[DFT-HSE06] CdHg3Se2STe (space group Cm): mixing energy relative to CdHg3Se3Te and CdHg3S3Te in the R3m structure = 2.399 meV per atom
[DFT (LDA)] half-Heusler LuNiSb: E_form = -0.95 eV atom⁻¹
[DFT-PBEsol] VFeCoZn (space group F-43m): volume per atom = 11.1 Å^3/atom
[DFT-r2SCAN] Y3Ag2Al (space group P4/mmm): D(E) averaged from about 0.4 eV below to about 0.4 eV above E_F = 0.618 states/eV per atom
[DFT-PBEsol] NaHgInBr6 (space group P312): elastic constant C33 = 20.73 GPa, elastic constant C44 = 4.84 GPa, Poisson's ratio (Voigt–Reuss–Hill average) = 0.363, v_L (polycrystal) = 2.256 km s⁻¹, shear sound speed (polycrystalline) = 1.047 km s⁻¹, θ_D^el = 112.3 K
[rVV10] HfSnSe3S (space group Cm): direction-averaged hole mass m_h (harmonic mean) = 0.690 mₑ, Hill-averaged shear modulus G_H = 17.89 GPa, E_VRH = 45.66 GPa, maximum zone-centre phonon frequency ω_max of the modelled cell = 285.1 cm-1, mixing energy relative to HfSnS4 and HfSnSe4 in the P3m1 structure = 4.459 meV per atom, Poisson's ratio (Voigt–Reuss–Hill average) = 0.276
[r2SCAN+D3(BJ)] V3S2 (space group I4/mmm): volume per atom = 14.3 Å^3/atom
[DFT-PBEsol] LaTi2Ge4 (space group I4/mmm): elastic constant C33 = 195.9 GPa, elastic constant C44 = 41.74 GPa, Poisson's ratio (Voigt–Reuss–Hill average) = 0.280, v_L (polycrystal) = 5.058 km s⁻¹, shear sound speed (polycrystalline) = 2.795 km s⁻¹, θ_D^el = 353.0 K
[EAM (force field)] TaWMo4 (space group Cmmm), (010)-plane biaxial strain: -2%: elastic strain energy = 18.38 meV per atom, average of the two in-plane principal stresses (tension taken as positive) = -9.179 GPa
[PET-OMAD-S (machine-learned potential)] RbPbTlBr6 (space group P312), (11-20)-plane biaxial strain: -0.75%: volume per atom = 38.9 Å^3/atom
[mBEEF] Ta4CoCuAl4 (space group Amm2): net magnetization = 0.16 μB/atom
[DFT-r2SCAN] WVO4 (space group Imm2): net magnetization = 0.50 μB/atom
[N12] SrAlSi (space group P4/nmm): E_form = -0.32 eV atom⁻¹
[DFT-r2SCAN] NbFeP (space group F-43m), using the NbFeAs cell parameters: net magnetization = 0.00 μB/atom
[SCAN+rVV10] Zn2In2O5 (space group R3m): direction-averaged hole mass m_h (harmonic mean) = 1.990 mₑ
[DFT-PBEsol] CsHF (space group C2/m), +1.5% uniaxial strain parallel to [100]: calculated band gap = 5.64 eV
[HSE03] KNa2P (space group Pmmn): Hill-averaged shear modulus G_H = 10.91 GPa, E_VRH = 27.12 GPa, Poisson's ratio (Voigt–Reuss–Hill average) = 0.243, v_L (polycrystal) = 4.334 km s⁻¹, shear sound speed (polycrystalline) = 2.526 km s⁻¹, θ_D^el = 274.1 K
[DFT-PBEsol] CuScO2 (space group C2/m): volume per atom = 12.6 Å^3/atom [experiment: CuScO2 (P63/mmc): volume 12.78 Å³/atom (11 K, diffraction)]
[DFT-HSE06] MoSnS3Se (space group C2/m): volume per atom = 23.0 Å^3/atom
[DFT-r2SCAN] Mg3ZnO4 (space group C2/m), (100)-plane biaxial strain: +0.75%: volume per atom = 9.5 Å^3/atom
[rVV10] 2H beta-GaSe, (10-10)-plane biaxial strain: +2%: elastic strain energy = 3.978 meV per atom, average of the two in-plane principal stresses (tension taken as positive) = 1.173 GPa
[DFT-PBEsol] Ca2IrPtZn (space group Cm): D(E) averaged from about 0.4 eV below to about 0.4 eV above E_F = 0.378 states/eV per atom, maximum zone-centre phonon frequency ω_max of the modelled cell = 239.9 cm-1
[PET-MAD-S 1.6 (machine-learned potential)] Al5As3Sb2 (space group Imm2): Hill-averaged shear modulus G_H = 34.57 GPa, E_VRH = 86.93 GPa, Poisson's ratio (Voigt–Reuss–Hill average) = 0.257, Vickers hardness (empirical model) = 5.221 GPa, v_L (polycrystal) = 5.180 km s⁻¹, shear sound speed (polycrystalline) = 2.962 km s⁻¹
[DFT-r2SCAN] Ba2CaCl6 (space group P-62m): calculated density = 3.636 g cm⁻³, average nearest-neighbor distance = 3.064 Å, unit cell dimension a = 8.022 Å, c-axis length = 4.323 Å, mean Ca-site bond distance (CN = 9) = 3.020 Å
[DFT-r2SCAN] TiOsCoGa (space group F-43m), using the TiFeCoGa cell parameters: average nearest-neighbor distance = 2.493 Å, mean Os-site bond distance (CN = 8) = 2.493 Å
[r2SCAN+D3(BJ)] InTaO4 (space group I41/a), on the lattice of BiTaO4: calculated lowest direct band-gap energy E_dir = 2.928 eV
[SevenNet-0 (machine-learned potential)] ZrNi2Si2 (space group I4/mmm), under an applied pressure of 10 GPa: lowest optical-branch frequency at the BZ center (negative for an imaginary mode) = 129.1 cm-1
[BEEF-vdW] ScAlWO6 (space group P-31c) (remark: doubtful): electron effective mass m* = 1.14 mₑ
[DFT-PBEsol] Sr2ScNbO6 (space group C2/m): lowest optical-branch frequency at the BZ center (negative for an imaginary mode) = 62.49 cm-1, mean high-frequency relative permittivity = 4.977, isotropically averaged refractive index n(λ → ∞) = 2.231
[vdW-DF2] 1T-PdSe2: D(E) averaged from about 0.2 eV below to about 0.2 eV above E_F = 0.471 states/eV per atom, mean Fermi velocity ⟨v_F⟩ = 4.231 10⁵ m/s
[DFT-HSE06] Mo2W7 (space group P-3m1) (remark: doubtful: it includes the strain energy of another functional's geometry): E_form = 0.00 eV atom⁻¹
[DFT-HSE06] MgHfRuRh (space group F-43m): volume per atom = 15.8 Å^3/atom